Calculated properties

At the r2SCAN+rVV10 level, TlTaS3 [No. 62] shows a formation energy of -0.96 eV atom⁻¹. According to r2SCAN+rVV10, Tl2Pd3PtTe6 [P-3m1] has a formation energy of -0.43 eV atom⁻¹. According to PBE0, Mg2TaN3 [No. 36] has a formation energy of -1.14 eV atom⁻¹. At the r²SCAN level, ordered CuSn0.75Ge0.25 [No. 187] shows a formation energy of 0.06 eV atom⁻¹. According to r²SCAN, TiBeSi [No. 74] has a formation energy of -0.52 eV atom⁻¹. In experiments on TaC (Fm-3m), the formation enthalpy is -144.63 kJ/mol (298 K). According to GGA-PBEsol, TaC [No. 194] has a formation energy of -0.67 eV atom⁻¹. At the r2SCAN+rVV10 level, CdSb2 [No. 14] shows a formation energy of -0.03 eV atom⁻¹. Measurements on LaMnO3 (Pnma) find a formation enthalpy of -1425 kJ/mol (298.15 K, experimental standard enthalpy). At the r²SCAN level, orthorhombic LaMnO3 shows a formation energy of -3.01 eV atom⁻¹.